ordered Ta0.75Nb0.25 (space group Fm-3m, No. 225); GGA-PBEsol; average volume per atom: 18 Å3/atom
β′-MoO3 (space group P21/c), V substituting for Mo (site 2 of 2), 1 in 8; PBE+U (remark: doubtful: the moment doesn't fit the electron count, so bands are partly filled on this k-mesh); net spin magnetization integrated over the cell: 0.552 μ_B; maximum site-projected spin moment: 0.118 μ_B
Cd2SSe (space group R3m), Sb substituting for Se, 1 in 7; GGA-PBE; substitution energy E_sub: 2.3 eV
Al3In3As5Sb (space group Cm, No. 8), neutral arsenic vacancy defect (next to 2 Al and 2 In), supercell size: 36 atoms, reference: pure elements; MACE-MPA-0 (machine-learned potential); E_f: 2.4 eV
Cu2O (space group Pn-3m), (111) surface, 12.5 Å film; GGA-PBE; EA: 4.3 eV; vs measured: Cu2O (cuprite, Pn-3m): electron affinity = 3.1 eV (300 K, approximate)
ordered Ga0.5Al0.5N (space group Cm, No. 8), (010) facet, film thickness 7.9 Å; GGA-PBEsol; surface formation energy: 2.2 J/m^2
SnPb4Se5 (space group R-3m, No. 166), (11-20) facet, film thickness 8.7 Å; GGA-PBE; EA: 3.6 eV
SnPtS2Se2 (space group P3m1), Al substituting for Sn, 1 in 4; r²SCAN+D3(BJ); calculated maximum bandgap in the neighbourhood of the Fermi energy: 0.553 eV; calculated E_LUMO − E_HOMO: 0.000 eV
sodium cuprate(III) (space group C2/m, No. 12), fluorine dopant on an oxygen site, 25% F substitution; GGA-PBE; lattice parameter b: 2.837 Å; lattice parameter c: 6.177 Å; average distance from the impurity site to the 2 nearest atoms: 2.047 Å
rutile SnO2 (space group P42/mnm), (110) surface, 10.1 Å film; r²SCAN; ionization potential: 7.6 eV; vs measured: SnO2 (P42/mnm): ionisation energy = 8.6 eV
scandium aluminate (space group R3c, No. 161), neutral oxygen vacancy defect, supercell size: 70 atoms, reference: pure elements; MACE-MPA-0 (machine-learned potential); E_f: 5.5 eV
ordered Sn0.5Ge0.5 (space group P6_3mc, No. 186), (10-10) facet, H-capped slab of thickness 7.4 Å; GGA-PBE (remark: doubtful: it includes the strain energy of another functional's geometry); excess energy per unit surface area vs. the bulk and free H2 molecules: 0.387 J/m^2
Ru2WZr3Si3 (space group Amm2, No. 38); PET-OMat-S (machine-learned potential); bulk modulus: 183 GPa
WNbS2Se2 (space group P-6m2, No. 187), neutral antisite tungsten on the niobium sublattice, supercell size: 24 atoms, reference: pure elements; LDA (remark: doubtful: it includes the strain energy of another functional's geometry); E_f: 0.7 eV
CoAuSi2 (space group Pmn21), (100) surface, 7.0 Å film; GGA-PBEsol (remark: doubtful: it includes the strain energy of another functional's geometry); surface formation energy: 1.6 J/m^2
ZnNi, film with its surfaces parallel to the (110) planes, slab thickness of about 12 Å; GGA-PBE; unit cell dimension a: 3.283 Å; lattice parameter b: 3.839 Å; nearest-neighbor distance averaged over all atoms: 2.496 Å; vertical height h between the lowest and highest atoms: 9.786 Å
Zn2MgO3 (space group Cm, No. 8), yttrium dopant on a magnesium site (site 1 of 2), 1 out of 6; MACE-MPA-0 (machine-learned potential); substitution energy E_sub: -0.7 eV
Ru3WO8 (space group Pmmm, No. 47), neutral oxygen vacancy defect (site 2 of 4), 24-atom host supercell; r²SCAN (remark: doubtful: the cells may differ in a second way, such as a distortion that only some of them made, so their differences needn't come from the stated change); maximum change in position of a host atom: 0.153 Å
VTaO5 (space group Pnma, No. 62), tin dopant on a tantalum site, 1 out of 4; WC (remark: doubtful: it includes the strain energy of another functional's geometry); substitution energy E_sub: 7.5 eV
CoCu (space group P63/mmc), (10-10) surface, 4.3 Å film; GGA-PBEsol; nearest-neighbor distance averaged over all atoms: 2.368 Å; film thickness t from the outermost nuclear positions: 2.754 Å; shortest interatomic distance: 2.285 Å
ScB2 (space group Cmmm); GGA-PBEsol; electronic density of states near the Fermi level (within about 0.4 eV): 0.294 states/eV per atom; orientationally averaged unscreened plasma frequency: 5.652 eV; direction-averaged resistivity scaling figure of merit (ρ0λ): 9.754 10⁻¹⁶ Ω m²
TiGeSi2C2Sn2 (space group P3m1, No. 156); r²SCAN; calculated band gap: 0.0 eV
CuAuZr2Hf2 (space group C2/m, No. 12); PET-MAD-S 1.6 (machine-learned potential) (remark: without LO-TO splitting); highest-frequency Γ mode without LO–TO splitting: 214 1/cm
antimony trisulfide (space group R-3m, No. 166), freestanding sheet, 3L; PBE+D3(BJ); me*: 0.15 mₑ
ordered GaTe0.25Se0.25S0.5 (space group Cm, No. 8), freestanding sheet, 1L nanosheet; r²SCAN+D3(BJ); cleavage energy Ecl: 0.3 J/m^2
ordered In0.6Al0.4As0.8Sb0.1P0.1 (space group P1, No. 1); PET-MAD-S 1.6 (machine-learned potential); heat of formation: -0.4 eV/atom
ordered Ga0.4Al0.6P0.8As0.2 (space group Cm, No. 8), neutral antisite gallium on the phosphorus sublattice (site 3 of 4), supercell size: 30 atoms, reference: pure elements; r²SCAN (remark: doubtful: it includes the strain energy of another functional's geometry); E_f: 4.0 eV
full-Heusler MnCo2Si; SevenNet-l3i5 (machine-learned potential); average volume per atom: 11 Å3/atom; vs measured: volume = 11.09 Å³/atom (diffraction)
In2GaAl2As5 (space group Cm), (010) surface, 8.3 Å film; HSE06@PBE; calculated lowest direct band-gap energy E_dir: 1.982 eV
BiSbTe3, freestanding sheet; HSE03; ionization potential: 5.5 eV
IrWO4 (space group Cmmm, No. 65), (100) facet, film thickness 13.2 Å; GGA-PBE; nearest-neighbor distance averaged over all atoms: 1.957 Å; film thickness t from the outermost nuclear positions: 12.90 Å; shortest interatomic distance: 1.832 Å
AgF2 (space group P21/c), sheet, 2 layers; PBE+D3(BJ) (remark: doubtful: the gap is so narrow that the bands may be crossed or inverted); calculated band gap: 0.0 eV; vs measured: bulk AgF2 (alpha-AgF2, Pbca): band gap = 2.2 eV (ceramic, spectroscopic ellipsometry)